Calculated properties

Formula, Symmetry, System, Functional, Remark, Result, experiment
monoclinic Nb₃VAu₂, C2/m, -, HSE06, doubtful: it includes the strain energy of another functional's geometry, formation enthalpy -0.11 eV/atom, -
tetragonal Cu₂ZnO₄, I4₁/a, -2.4% biaxial strain in the (001) plane, r2SCAN, -, E_strained − E_unstrained 10.91 meV atom⁻¹; half-trace of the in-plane stress tensor (compression negative) -7.695 GPa, -
monoclinic ordered In₂S₀.₅Te₂.₅, C2/m, -, MACE-MPA-0 (machine-learned potential), -, volume 31.9 Å³/atom, -
Be3PbS4, P-43m, -, PET-OMat-S (machine-learned potential), -, volume 19.2 Å³/atom, -
double perovskite Ba₂NiWO₆, -, -, PBEsol+U, -, volume 13.0 Å³/atom, volume = 13.12 Å³/atom (diffraction)
tetragonal TaCoNiGa, P4/nmm, -, r2SCAN, -, mean density of states in a window of roughly ±0.4 eV centred on EF 0.463 states/eV per atom; spin polarization around the Fermi energy -19.14 %; max. atomic spin moment ms 1.176 μB, -
tetragonal Mn₂CoGe, P4/mmm, -, PBEsol, -, magnetization M 1.29 μB per atom, "Mn2CoGe (F-43m): saturation moment per atom = 0.7475 μB (polycrystal, 5 K, SQUID)"
tetragonal IrCo₄Al₅, P4/mmm, -, r2SCAN, -, length of lattice vector a 2.870 angstrom; lattice constant c 14.25 angstrom; density ρ 7.964 g/cm^3; average nearest-neighbor distance ⟨dNN⟩ 2.469 angstrom, -
tetragonal Y₂Ga₂Ge₂N, I4/mmm, at 7.5 GPa, LAK, -, mean density of states in a window of roughly ±0.2 eV centred on EF 0.345 states/eV per atom, -
Cu2GeTe3, Imm2, at 2 GPa, HSE06, -, mean density of states in a window of roughly ±0.2 eV centred on EF 0.059 states/eV per atom, -
monoclinic CuH₃NBr, P2₁, -, PBEsol, -, calculated band-gap energy 1.31 eV, -
monoclinic CH₅NO₂, Pc, at 4 GPa, MACE-MPA-0+D3(BJ) (machine-learned potential), -, volume 7.7 Å³/atom, -
monoclinic Pb₂Se₃, C2/c, on the lattice of Pb2Te3, HSE06, -, calculated minimum direct energy gap 1.228 eV, -
triclinic CuSiF₆, P1̄, -, SevenNet-l3i5 (machine-learned potential), -, incompressibility 38 GPa, -
GaCoF6, R-3, -, HSE06, -, max. atomic spin moment ms 3.345 μB, -
FeCuSi, Cmcm, -, HSE06, -, formation enthalpy -0.02 eV/atom, -
monoclinic C₈H₁₈N₂Se₄, C2/m, -, HSE06+D3, -, density ρ 1.987 g/cm^3; average nearest-neighbor distance ⟨dNN⟩ 1.201 angstrom; length of lattice vector a 14.68 angstrom; lattice parameter b 7.492 angstrom; lattice constant c 6.979 angstrom; angle β between the conventional lattice vectors a and c 93.58 deg, -
hexagonal LiIO₃, -, +2% uniaxial strain along [0001], PBEsol, -, effective mass of electrons 0.76 m_e, -
SnPb3O6, R3, -, optPBE-vdW, -, lowest ω_opt(Γ) (< 0 if imaginary) 81.56 1/cm, -
triclinic C₈H₆N₂O₂Te₄, P1̄, -, HSE06+D3(BJ), doubtful: it includes the strain energy of another functional's geometry, formation enthalpy 0.06 eV/atom, -
monoclinic TiSn₃S₄Se₄, Pm, -, r2SCAN+rVV10, -, mean density of states in a window of roughly ±0.4 eV centred on EF 0.206 states/eV per atom, -
CaPt2GeSi, P4/nmm, -, PBEsol, -, volume 17.8 Å³/atom, -
rhombohedral Sr₂AsBr, R3̄m, -, SevenNet-l3i5 (machine-learned potential), -, C44 15.93 GPa; Hill-averaged Poisson ratio 0.288; vL (polycrystal) 3.506 km s⁻¹; S-wave velocity of the polycrystalline material 1.913 km s⁻¹; θD from the mean sound velocity 196.7 K, -
tetragonal Ag₃AuIn₈, I4₁22, -, HSE06, doubtful: it includes the strain energy of another functional's geometry, formation enthalpy -0.09 eV/atom, -